Simulation summary

PET-OMat-S (machine-learned potential) run on TiWTa₄Al₁₈ [No. 65] finished: B0 = 129 GPa
PET-MAD-S 1.6+D3(BJ) (machine-learned potential) run on ordered Bi₂S₁.₅Te₁.₅ [No. 8] finished: B0 = 34 GPa
PET-OMat-S (machine-learned potential) run on TiTaNbC₃ [No. 156] finished: B0 = 281 GPa
rSCAN run on ordered PbTe₀.₅S₀.₅ [No. 123] finished: B0 = 49 GPa
SevenNet-l3i5 (machine-learned potential) run on Si6Sn5Ge [P31m] finished: B0 = 49 GPa
DFT-PBE run on TaMo₃ [No. 225] finished: B0 = 246 GPa
DFT-PBE run on CaSn3Se4 [Pm-3m] finished: B0 = 49 GPa
DFT-PBEsol run on WTiO₄ [No. 31] finished: B0 = 245 GPa
DFT-r2SCAN run on zinc-blende GaP [F-43m] finished: B0 = 91 GPa; vs lab value: bulk modulus 88.7 GPa
PET-OMat-S+D3(BJ) (machine-learned potential) run on Al₂InGa₉N₁₂ [No. 157] finished: B0 = 175 GPa
DFT-PBE run on Ta₃MoWC₅ [No. 44] finished: B0 = 333 GPa
DFT (LDA) run on ScBi2AlO6 [R3] finished: B0 = 138 GPa
MEAM (force field) run on C [Fd-3m] finished: B0 = 445 GPa; vs lab value: bulk modulus 433 GPa (diamond)
PET-OMat-S+D3(BJ) (machine-learned potential) run on Cd4HgSe5 [Imm2] finished: B0 = 49 GPa
MACE-MPA-0 (machine-learned potential) run on ordered Cs₁.₅Rb₀.₅Se₃ [No. 8] (remark: doubtful: it relaxed to a cell whose proportions differ from the given one's by over 8%) finished: B0 = 11 GPa
DFT-PBEsol run on CsK₃Cl₂I₂ [No. 139] finished: B0 = 13 GPa